Calculated properties

* wurtz-stannite Ag2CdSiS4: DFT-r2SCAN mh* (harmonic average over directions) 0.913 mₑ
* Ag3As11 (Cm), +2% equibiaxial strain in (001), other strain components zero: DFT-r2SCAN min. optical phonon freq. at Γ (imag. as negative) 36.24 cm-1
* W3Ge4 (I4/mmm): DFT-r2SCAN (remark: without LO-TO splitting) highest-frequency Γ mode without LO–TO splitting 267 cm-1
* tungsten mononitride (P-62m): DFT-PBEsol average volume per atom 11 Å^3/atom [experimental value: WN (P-6m2): volume 10.23 Å³/atom (diffraction)]
* AuCu3Hg4 (P4/mmm): r²SCAN+SOC density of states within about 0.2 eV of the Fermi energy 0.273 states/eV per atom
* ZrNbSe4 (P2/m): DFT (LDA) formation enthalpy -1.1 eV/atom
* CaCo2Si2 (I4/mmm), uniaxial [110] strain of +3%: DFT-r2SCAN average volume per atom 15 Å^3/atom
* Mo (Im-3m), +0.5% uniaxial strain along [110]: spline MEAM (force field) average volume per atom 16 Å^3/atom [experimental value: unstrained Mo (Im-3m): volume 15.57 Å³/atom (diffraction)]
* In3As2 (R-3m): PET-OMAD-S (machine-learned potential) average volume per atom 24 Å^3/atom
* TiW6 (R-3m): MACE-MPA-0 (machine-learned potential) elastic tensor component C44 140.9 GPa, ν_VRH 0.321, polycrystalline longitudinal sound velocity 5.423 km s⁻¹, transverse elastic wave velocity in the polycrystal 2.787 km s⁻¹, θD^el 368.4 K
* AgAuIn2Bi2 (F222): DFT-HSE06 (remark: doubtful: it relaxed to a cell whose proportions differ from the given one's by over 8%) average volume per atom 25 Å^3/atom
* K2Ca2IBr5 (P1): DFT (LDA) (remark: doubtful: it includes the strain energy of another functional's geometry) mixing enthalpy with respect to R-3 KCaBr3 and R-3 KCaI3 2.981 meV atom⁻¹
* InGa3P3Sb (P3m1), -0.8% biaxial strain in the (11-20) plane: HSEsol+SOC average volume per atom 23 Å^3/atom
* MgHgSe2 (I-42d): DFT-PBEsol computed band gap 0.7 eV
* InAl4BAs6 (P3m1): GFN1-xTB (tight binding) average volume per atom 21 Å^3/atom
* NbAg4 (I4/m), -1% biaxial strain in the (001) plane: PET-OMAD-S (machine-learned potential) (remark: without LO-TO splitting) highest-frequency Γ mode without LO–TO splitting 188 cm-1